D022 niobium trialuminide, neutral Al antisite on the Nb site (Al_Nb), 36-atom supercell by DFT (LDA) → density of states within about 0.4 eV of the Fermi energy 0.270 states/eV per atom
Al4 As1 Ga4 P7 in P1, neutral interstitial H atom (H_i), 32-atom supercell by N12-SX (remark: doubtful) → total magnetic moment per cell 0.000 Bohr magnetons, highest spin magnetic moment among all atomic sites 0.000 Bohr magnetons
(10-10) Bi2 Li4 Sr1 surface in R-3m, film thickness 6.9 Å by hybrid DFT (HSE06) → calculated bandgap energy 0.00 eV
(100) Ba1 Ge3 Pd1 surface in I4mm, film thickness 6.8 Å by r²SCAN+SOC → calculated bandgap energy 0.00 eV
(100) F5 Na1 O1 Rb2 Zr1 surface in I4mm, film thickness 12.3 Å by DFT (PBEsol) → electron affinity 1.75 eV
Ba3FeO4 in R-3c, neutral O vacancy (next to 1 Fe), 32-atom cell by r²SCAN+rVV10 → total magnetic moment per cell 14 Bohr magnetons, highest spin magnetic moment among all atomic sites 3.204 Bohr magnetons
Sc5SnBi4 in I4/m, (001) surface, 8.9 Å film by HISS (remark: doubtful: it includes the strain energy of another functional's geometry) → γ_surf 0.61 J/m2
cubic perovskite SrFeO3 in Pm-3m by DFT (PBEsol) → density of states within about 0.4 eV of the Fermi energy 0.239 states/eV per atom, spin polarization P close to the Fermi level -33.96 %, highest spin magnetic moment among all atomic sites 2.674 Bohr magnetons; vs expt.: ordered moment = 2.7 μB (perovskite, for Fe, 77 K, helical spin structure)
Co1 Fe2 Ni2 Pd1, (100) film, around 11 Å in thickness, indices relative to the ordered structure's axes, outermost Ni exchanged for Mn by hybrid DFT (HSE06) → calculated bandgap energy 0.00 eV
ScZrCu4Ga2 in P-6m2, (11-20) surface, 8.3 Å film by DFT (PBEsol) → γ_surf 1.86 J/m2
(100) Au8 Ga3 Sn2 surface in C2/m, film thickness 20.0 Å by DFT (PBEsol) → density of states within about 0.2 eV of the Fermi energy 0.367 states/eV per atom
yttrium indium oxide in Pnma, substitutional Ga impurity at the In site (Ga_In), 25% Ga doping by LAK → calculated widest DOS gap near the Fermi level E_F 3.913 eV, calculated E_gap (HOMO-LUMO) 3.913 eV; vs expt.: undoped YInO3 (P63cm): band gap = 3.8 eV (powder, diffuse reflectance edge)
CuC4N2H4Cl2, substitutional Cd impurity at the Cu site (Cd_Cu) in a sheet, 1 in every 4 substituted by r²SCAN+D3(BJ)-ATM → electron affinity 4.84 eV
Al5B20CN24 in P1 by DFT (LDA) → calculated widest DOS gap near the Fermi level E_F 2.803 eV, calculated E_gap (HOMO-LUMO) 0.040 eV
(11-20) Ra1 S3 Sr2 surface in P-3m1, film thickness 8.7 Å by hybrid DFT (HSE06) → calculated bandgap energy 2.98 eV
Co1 Mn2 Sn3 in Cmmm, substitutional Bi impurity at the Sn site (Bi_Sn) (site 2 of 2), 1 in every 18 substituted by DFT (PBEsol) → lattice parameter a 5.289 Å, b-axis length 9.074 Å, c-axis length 4.395 Å, average bond length at the dopant site (6 nearest neighbors) 2.705 Å, per-atom volume change ΔV/V_0 0.619 %
CuC3NH4I in P-1 by DFT (LDA) (remark: doubtful: it includes the strain energy of another functional's geometry) → formation energy from the elements -0.21 eV atom⁻¹
Cr2 Ge1 Mn1 Se6 in R3, neutral Cr monovacancy (V_Cr) (site 2 of 2), 30-atom supercell by DFT (PBEsol) → density of states within about 0.4 eV of the Fermi energy 0.383 states/eV per atom, spin polarization P close to the Fermi level 19.05 %, total magnetic moment per cell 21.86 Bohr magnetons, highest spin magnetic moment among all atomic sites 3.163 Bohr magnetons
B2 Nb3 in P4/mbm, substitutional Ge impurity at the Nb site (Ge_Nb) (6-fold site), 1 in every 18 substituted by r²SCAN+D3(BJ)-ATM (remark: doubtful: it includes the strain energy of another functional's geometry) → ΔE_sub 3.74 eV
Co2 La2 Mg1 in P4/mbm, substitutional Al impurity at the Co site (Al_Co), 1 in every 12 substituted by DFT (r2SCAN) (remark: doubtful) → density of states within about 0.4 eV of the Fermi energy 0.957 states/eV per atom, spin polarization P close to the Fermi level -27.87 %, total magnetic moment per cell 7.959 Bohr magnetons, highest spin magnetic moment among all atomic sites 1.642 Bohr magnetons
Zr4N in Cmce, (110) surface, 8.4 Å film by DFT (r2SCAN) → γ_surf 2.33 J/m2
Mo1 N4 Ta2 W1 in P2/m, substitutional Bi impurity at the Ta site (Bi_Ta) (site 2 of 2), 1 in every 8 substituted by r²SCAN+SOC → density of states within about 0.4 eV of the Fermi energy 0.380 states/eV per atom
(010) Ag2 Se3 Si1 surface in P21/c, film thickness 6.9 Å by HISS+SOC → electron affinity 3.67 eV
Al1 Pt5 Si1 in P4/mmm, substitutional Cd impurity at the Al site (Cd_Al), 1 in every 4 substituted by DFT (r2SCAN) (remark: doubtful) → ΔE_sub 2.01 eV